DFT results

GaH2F (space group P4/mmm, #123) | SCAN | calculated band-gap energy 0.0 eV
MnFeNi6 (space group P4/mmm, #123), +0.8% (001) biaxial strain | DFT (PBE) | magnetic moment 1.2 Bohr magnetons per atom
TaRuO4 (space group P21/c, #14), under uniaxial strain of +3.6% in the [001] direction | DFT (PBEsol) (remark: doubtful) | average DOS within approximately ±0.4 eV of the Fermi level 0.548 states/eV per atom | electron spin polarization in an energy window around EF -20.39 %
Li6In5Al (space group P3m1, #156) | DFT-LDA | volume 18 Å³ per atom
Hf2CoPt3Si4 (space group C222, #21) | PET-OMat-S (machine-learned potential) (remark: without LO-TO splitting) | highest-frequency Γ mode without LO–TO splitting 541 1/cm
CaHfO3 (space group Pm-3m), on the lattice of SrHfO3 | HSE06@PBE | calculated min. direct gap 5.631 eV
cubic NaMgF3 | DFT (PBE) | volume 12 Å³ per atom; vs experimental value: NaMgF3 (Pnma): volume = 11.15 Å³/atom (50 K, diffraction)
Si6C5Ge (space group P3m1) | rVV10 | average DOS within approximately ±0.4 eV of the Fermi level 0.156 states/eV per atom
BaCaTi2O6 (space group Fm-3m, #225), constrained to the BaSrTi2O6 lattice | DFT (PBE) | CBM effective mass 0.56 m0
MgB2H8, sheet | DFT-LDA | min. optical phonon freq. at Γ (imag. as negative) -447.7 1/cm
Ti3AlC2 (space group P63/mmc), +0.5% biaxial strain in the (0001) plane | DFT (PBEsol) | volume 13 Å³ per atom
AlNbO4 (space group Pbcn, #60), +2.4% (001) biaxial strain | r²SCAN+D3(BJ)-ATM | εs 100; vs experimental value: unstrained AlNbO4 (C2/m): static permittivity = 12 (ceramic, at microwave frequency)
TiO2 (space group Fd-3m, #227), +2.25% (001) biaxial strain | DFT (PBEsol) | calculated min. direct gap 3.267 eV; vs experimental value: unstrained TiO2 (anatase, I41/amd): smallest direct gap = 3.5 eV
Cr5Te8 (space group C2/m, #12), +1% (001) biaxial strain | MACE-MPA-0 (machine-learned potential) (remark: doubtful: it relaxed to a cell whose proportions differ from the given one's by over 8%) | E_strain 1.219 meV per atom | mean biaxial stress (tension positive) 0.744 GPa
BiSbSeTe2, sheet, +1% equibiaxial in-plane strain | DFT (PBE) | CBM effective mass 0.09 m0
Sn2CSe6 (space group C222, #21) | r2SCAN meta-GGA | volume 34 Å³ per atom
In4NPSb2 (space group R3m) | PET-OMat-S (machine-learned potential) | min. optical phonon freq. at Γ (imag. as negative) 12.07 1/cm
MgCdZnO3 (space group P3m1, #156), under uniaxial strain of -0.75% in the [1-100] direction | DFT (PBE) | volume 11 Å³ per atom
4H-SiC, under uniaxial strain of -1.6% in the [0001] direction | DFT (PBEsol) | length of lattice vector a 3.085 Å | c-axis lattice parameter 9.920 Å | density 3.258 g/cc | ⟨dNN⟩ 1.873 Å | min. C–1NN distance 1.870 Å | d_max from C to its first coordination shell 1.883 Å; vs experimental value: unstrained SiC (4-layer polytype, P63mc): density = 3.2 g/cm³ (ceramic, sintered, mixed 4H/6H, powder with 1.69 wt% O); unstrained SiC (4H, P63mc): a = 3.079, c = 10.073 Å
InGa3As4 (space group Cc) | PBE+D4 (remark: doubtful: the gap is so narrow that the bands may be crossed or inverted) | calculated band-gap energy 0.1 eV; vs experimental value: In0.25Ga0.75As (alloy, F-43m): band gap = 1.18 eV (film, strained on GaAs, optical measurement)
Pb2HfSnO6 (space group P4/mmm, #123) | DFT (PBEsol) | volume 14 Å³ per atom
Y3Fe4Sn4 (space group Immm, #71) | DFT (PBE) | magnetic moment 0.8 Bohr magnetons per atom
Pb4Nb2O9 (space group P-3m1), at 8 GPa | r2SCAN meta-GGA | hole effective mass (harmonic mean over directions) 1.660 m0
paraelectric LiNbO3, -1% (11-20) biaxial strain | HSE06@PBE | calculated min. direct gap 4.528 eV; vs experimental value: unstrained LiNbO3 (R3c): smallest direct gap = 3.8 eV (single crystal, optical absorption)
Ir3Pd (space group Pm-3m, #221) | PET-OMat-S (machine-learned potential) | min. optical phonon freq. at Γ (imag. as negative) 110.6 1/cm
HfNb2ZrSi4 (space group Pmmm, #47), at 10 GPa | PET-MAD-S 1.6 (machine-learned potential) | volume 16 Å³ per atom
CaTe3 (space group P4/mmm, #123) | r2SCAN meta-GGA (remark: doubtful) | average DOS within approximately ±0.2 eV of the Fermi level 0.265 states/eV per atom
InGaS2 (space group P63mc, #186) | r²SCAN+rVV10 (remark: without LO-TO splitting) | highest-frequency Γ mode without LO–TO splitting 330 1/cm
H4NF Ih, -1% (0001) biaxial strain | r2SCAN meta-GGA | εs 4
SnSiGe2 (space group P3m1), P3m1 order with 33% unlike pairs | SevenNet-0 (machine-learned potential) | formation enthalpy 0.1 eV/atom
RhPtAl2 (space group P4/mmm, #123) | r2SCAN meta-GGA | average DOS within approximately ±0.2 eV of the Fermi level 0.383 states/eV per atom | mean Fermi speed 6.151 10⁵ m/s
Hf8O13 (space group R-3) | vdW-DF2 | formation enthalpy -3.4 eV/atom